1. Cu-Al compound Cu2Al [C2/m]: PET-MAD-S 1.6 (machine-learned potential) V/N 12.5 Å³ per atom
2. NaGaSi [P63/mmc]: PBEsol (remark: doubtful: the gap is so narrow that the bands may be inverted) average electron effective mass 0.32 m_0
3. BaMgO2 (barium magnesium oxide) [P3_121]: LDA V/N 16.4 Å³ per atom
4. SbGa3NAs3 [Pm]: MACE-MPA-0 (machine-learned potential) (remark: doubtful: it relaxed to a cell whose proportions differ from the given one's by over 8%) V/N 22.1 Å³ per atom
5. Cd3PbSTe3 [P3m1]: PET-OMat-S+D3(BJ) (machine-learned potential) V/N 34.6 Å³ per atom
6. Cr-Cu compound Cr3Cu2 [I4/mmm], under an applied pressure of 4 GPa: r2SCAN (remark: doubtful; without LO-TO splitting) highest Γ-point phonon frequency 276 cm^-1
7. Zr2Ta2CoIrSi4 [C222]: MGGAC calculated band gap E_g 0.00 eV
8. Ti-Mo-Co compound Ti5MoCo4 [P4/mmm], +1.5% biaxial strain parallel to (110), zero out-of-plane strain: r²SCAN+rVV10 electronic DOS in a window of about ±0.2 eV centered on the Fermi energy 1.012 states/eV per atom, E_strain 7.730 meV per atom, mean in-plane stress σ_∥ (positive = tensile) 5.921 GPa
9. silica [C222_1], +1.5% strain applied along the [001] axis: HSE06 calculated direct band gap 7.490 eV; vs experiment: unstrained SiO2 (P42/mnm): optical gap 8.75 eV (single crystal, 290 K, optical absorption threshold)
10. potassium tetrabromopalladate(II) [I4/mmm]: PBEsol (remark: without LO-TO splitting) highest Γ-point phonon frequency 257 cm^-1; vs experiment: K2PdBr4 (P4/mmm): highest zone-centre phonon 254 cm⁻¹ (powder, far-infrared spectrum)
11. AgBPbO4 [I-4]: r2SCAN E_form -1.26 eV per atom
12. BaLaH5 (barium lanthanum hydride) [C2/c]: PBEsol hole effective mass (harmonic mean over directions) 0.708 m_0